DFT results

According to LDA, In3NAs2 (space group P3m1) has an a-axis length of 3.990 Å and a c lattice constant of 10.00 Å. At the r²SCAN level, In2GaP2As (space group P3m1) shows an a-axis length of 4.115 Å and a c lattice constant of 10.13 Å. According to PBE, Ga3PAs2 (space group P3m1) has an a-axis length of 4.006 Å and a c lattice constant of 9.811 Å. According to PBE, AgCuNiSn (space group F-43m) has an a-axis length of 6.276 Å, a density ρ of 9.373 g cm⁻³, a mean nearest-neighbor separation of 2.717 Å and a shortest interatomic distance of 2.717 Å. According to r²SCAN, Mo substituting for Ta (site 3 of 3) in TaNbN2 (space group P3m1) (16.7% Mo) has an a-axis length of 2.958 Å, a c lattice constant of 16.79 Å, a ⟨d_NN⟩ (dopant site, 6-fold coordination) of 2.180 Å and a lattice volume change on a per-atom basis of -0.424 %. According to PBEsol, Cu replacing Cd (Cu_Cd) in CdTe (1/16 substitution) has an a-axis length of 6.445 Å, a ⟨d_NN⟩ (dopant site, 4-fold coordination) of 2.562 Å and a lattice volume change on a per-atom basis of -2.356 %. At the PBEsol level, a slab cut parallel to the (100) plane of Al3P2As (~8 Å thick ({110} of the parent cubic lattice)) shows an a-axis length of 5.540 Å, a cell parameter along the b axis of 11.76 Å, a mean nearest-neighbor separation of 2.354 Å and a vertical height h between the lowest and highest atoms of 6.477 Å. At the PBE level, Pb replacing Sb (Pb_Sb) in Y2Pt2BiSb (space group R3m) (1/4 substitution) shows an a-axis length of 4.735 Å, a ⟨d_NN⟩ (dopant site, 4-fold coordination) of 2.918 Å and a lattice volume change on a per-atom basis of 0.812 %. At the PBEsol level, Hf substituting for Nb in NbAs (space group I41md) (1 in 18) shows an a-axis length of 3.442 Å, a c lattice constant of 11.66 Å, a ⟨d_NN⟩ (dopant site, 6-fold coordination) of 2.644 Å and a lattice volume change on a per-atom basis of 0.644 %. At the PBE level, AlGaNP (space group Pm) shows an a-axis length of 6.111 Å, a cell parameter along the b axis of 3.513 Å, a c lattice constant of 17.59 Å and a cell angle beta (conventional cell) of 90.03 °. At the PBE+D3(BJ) level, ZrTiAs2Br2 (space group P2/m) shows an a-axis length of 6.118 Å, a cell parameter along the b axis of 3.522 Å, a c lattice constant of 6.325 Å, a density ρ of 5.470 g cm⁻³, a mean nearest-neighbor separation of 2.591 Å and a cell angle beta (conventional cell) of 91.69 °. In experiments on Y2Si2O7 (C2/m), a = 6.875, b = 8.97, c = 4.721 Å (powder diffraction, on the paper's own axes) and the density is 4.05 g/cm³ (keiviite, monoclinic, thortveitite group). According to PBE, β-Y2Si2O7 (space group C2/m) has an a-axis length of 6.917 Å, a cell parameter along the b axis of 9.065 Å, a c lattice constant of 4.780 Å, a density ρ of 3.919 g cm⁻³, a mean nearest-neighbor separation of 1.755 Å and a cell angle beta (conventional cell) of 102.0 °. According to PBEsol, a slab cut parallel to the (110) plane of CoSi2 (slab thickness of about 8 Å) has an a-axis length of 3.757 Å, a cell parameter along the b axis of 5.313 Å, a mean nearest-neighbor separation of 2.296 Å and a vertical height h between the lowest and highest atoms of 5.729 Å. At the LDA level, FeCoNi2B4 (space group Pm) shows an a-axis length of 3.853 Å, a cell parameter along the b axis of 2.976 Å and a c lattice constant of 5.230 Å. According to PBE, La substituting for Cd in CdZnO2 (space group P3m1) (1 in 9) has an a-axis length of 3.468 Å, a c lattice constant of 5.727 Å, a ⟨d_NN⟩ (dopant site, 4-fold coordination) of 2.272 Å and a lattice volume change on a per-atom basis of 1.952 %. According to PBEsol, Ga replacing Zn (Ga_Zn) in stannite-type Cu2ZnSnS4 (1/4 substitution) has an a-axis length of 5.419 Å, a c lattice constant of 10.69 Å, a ⟨d_NN⟩ (dopant site, 4-fold coordination) of 2.298 Å and a lattice volume change on a per-atom basis of 0.981 %.